Calculations on YCaSeS (P4mm) with HISS yield a computed band gap of 0.0 eV. Calculations on AlCrLa2O6 (P4/mmm) with r2SCAN+SOC (remark: not the ground state) yield a computed band gap of 1.8 eV. In experiments on BiO2 (C2/c), the optical gap is 2.0 eV (at an unstated temperature). With GW (G0W0 from r2SCAN), we obtain for BiO2 (bismuth dioxide) (C2/c) a computed band gap of 2.2 eV. Calculations on Ir2Cr (I4/mmm) (keeping the CrPt2 lattice) with PBEsol+DMFT yield a computed band gap of 0.0 eV.